Simulation summary

[SCAN] rock-salt TiN, (001) face, 12.7 Å film: WF = 2.9 eV; vs experiment: TiN (Fm-3m): work function 3.74 eV (approximate value)
[vdW-DF2] Ga, (0001) film, about 12 Å thick, with In for the outermost Ga: WF = 4.2 eV
[LDA] Ni2PtFe (#47), (110) face, 8.3 Å film: WF = 5.5 eV
[r²SCAN] AlAgTe2 (#166), (11-20) face, 6.1 Å film: WF = 4.5 eV
[PBE] Zr2HfCN2 (#107), (110) face, 4.6 Å film: WF = 2.6 eV
[revPBE] MnB, thin (001)-oriented layer, about 8 Å thick, with Fe for the outermost Mn: WF = 4.4 eV
[PBEsol] PdPtGeSi (#31), (100) face, 3.6 Å film: WF = 4.9 eV
[r²SCAN] bcc Fe (Im-3m), (001) surface, 4.3 Å film: WF = 3.7 eV; vs experiment: work function 4.67 eV ((001) face)
[r²SCAN] NiPd2IrGe2 (#115), (001) face, 12.7 Å film: WF = 4.7 eV
[AM05] MnZn3 (P63/mmc), (0001) surface, 8.7 Å film: WF = 4.3 eV
[WC] TiSi (Cmmm), (010) surface, 8.4 Å film: WF = 3.6 eV
[LDA] HfSeTe (#156), isolated sheet, 2 layers (remark: doubtful): WF = 5.1 eV
[PBEsol] alpha-NiS, (10-10) face, 11.8 Å film: WF = 5.4 eV
[r²SCAN] In2Pt3 (#194), (0001) face, 20.6 Å film: WF = 4.8 eV
[optB88-vdW] VTi3CN (#44), (100) face, 6.1 Å film: WF = 3.3 eV
[PBE] SnNbS4 (#10), isolated sheet, 1 layer: WF = 5.8 eV